Computed values

With PBEsol, we obtain for Si substituting for Ga in Al3GaO6 (space group R3) (1 in 4) an a-axis length of 4.840 Å, a lattice parameter c of 13.13 Å, an average distance from the dopant site to its 6 nearest neighbors of 1.847 Å and a relative variation of the volume per atom of 0.418 %. With r2SCAN, we obtain for a S-on-N substitution (site 2 of 6) in Ga4ScAlN6 (gallium scandium aluminum nitride) (space group Cm) (1 out of 18) an a-axis length of 12.01 Å, a b-axis lattice constant of 3.238 Å, a lattice parameter c of 7.752 Å, an average distance from the dopant site to its 4 nearest neighbors of 2.329 Å and a relative variation of the volume per atom of 3.756 %. Calculations on a free-standing 2D crystal of HfTi2Se6 (hafnium titanium selenide) with PBEsol yield an a-axis length of 6.159 Å and a vertical distance between the top and bottom atoms of 3.116 Å. Calculations on InTeI (space group P21/c) with r2SCAN+D3(BJ) yield an a-axis length of 8.141 Å, a b-axis lattice constant of 7.750 Å, a lattice parameter c of 8.424 Å, a density ρ of 5.181 g/cc, a mean nearest-neighbor separation of 2.756 Å and a lattice angle β of the conventional cell of 117.0 degrees. In experiments on it, a = 8.076, b = 7.731, c = 8.407 Å (on the paper's own axes) and the density is 5.07 g/cm³ (monoclinic, experimental density, not X-ray). With r2SCAN, we obtain for a Cd-on-Ga substitution (site 1 of 3) in Ga6P3Sb2As (space group P1) (1 out of 18) an a-axis length of 5.712 Å, a b-axis lattice constant of 7.025 Å, a lattice parameter c of 8.116 Å, an average distance from the dopant site to its 4 nearest neighbors of 2.622 Å and a relative variation of the volume per atom of 0.893 %. With PBE+D3(BJ), we obtain for Hf3S5Te (space group Cm) an a-axis length of 13.65 Å, a b-axis lattice constant of 3.636 Å, a lattice parameter c of 8.734 Å, a density ρ of 6.570 g/cc, a mean nearest-neighbor separation of 2.554 Å and a lattice angle β of the conventional cell of 106.2 degrees. With r2SCAN, we obtain for a Si-on-Ga substitution (site 1 of 4) in Ga4AlP4As (space group Cm) (1 out of 12) an a-axis length of 6.706 Å, a b-axis lattice constant of 3.894 Å, a lattice parameter c of 15.92 Å, an average distance from the dopant site to its 4 nearest neighbors of 2.280 Å and a relative variation of the volume per atom of -0.707 %. Calculations on a N-on-O substitution (2-fold site) in Al2H3P3O9 (space group P63/m) (1 out of 18) with PBE yield an a-axis length of 8.068 Å, a lattice parameter c of 7.199 Å, an average distance from the dopant site to its nearest neighbor of 1.611 Å and a relative variation of the volume per atom of 0.386 %. Calculations on Sb substituting for Si in Ti2SiGe (space group Pmma) (12.5% Sb) with r2SCAN yield an a-axis length of 6.362 Å, a b-axis lattice constant of 3.602 Å, a lattice parameter c of 6.225 Å, an average distance from the dopant site to its 6 nearest neighbors of 2.731 Å and a relative variation of the volume per atom of 1.829 %. Calculations on ordered GaP0.75As0.25 (space group Amm2) with PBE yield an a-axis length of 3.935 Å, a b-axis lattice constant of 7.870 Å and a lattice parameter c of 11.12 Å. With PBEsol, we obtain for intermetallic AuIn4 (space group Ccce) an a-axis length of 6.424 Å, a b-axis lattice constant of 11.78 Å, a lattice parameter c of 6.368 Å, a density ρ of 9.047 g/cc, a mean nearest-neighbor separation of 2.826 Å and a minimum interatomic distance of 2.826 Å. Calculations on ZrCu5 (space group F-43m) with PBEsol yield an a-axis length of 6.796 Å. As measured, ZrCu5 (F-43m) has a = 6.87 Å. With r2SCAN, we obtain for HfZrTi2O8 (space group Pm) an a-axis length of 6.198 Å, a b-axis lattice constant of 3.862 Å and a lattice parameter c of 9.342 Å. With r2SCAN+D3(BJ), we obtain for gamma-GaSe (space group R3m) an a-axis length of 3.754 Å, a lattice parameter c of 24.09 Å, a density ρ of 5.040 g/cc, a mean nearest-neighbor separation of 2.443 Å and a mean interlayer distance of 8.028 Å. In experiments on it, a = 3.755, c = 23.92 Å (γ). In experiments on GaSe (phase not stated), the density is 5 g/cm³. Calculations on a Cu-on-Ni substitution in intermetallic Y2PdNiBi2 (space group R3m) (1 out of 4) with r2SCAN yield an a-axis length of 4.666 Å, a lattice parameter c of 22.82 Å, an average distance from the dopant site to its 8 nearest neighbors of 2.871 Å and a relative variation of the volume per atom of 0.913 %. Calculations on ordered CdS0.6Se0.4 (space group R3m) with PBEsol yield an a-axis length of 4.195 Å, a lattice parameter c of 51.47 Å, a density ρ of 5.184 g/cc, a mean nearest-neighbor separation of 2.547 Å and a minimum interatomic distance of 2.522 Å.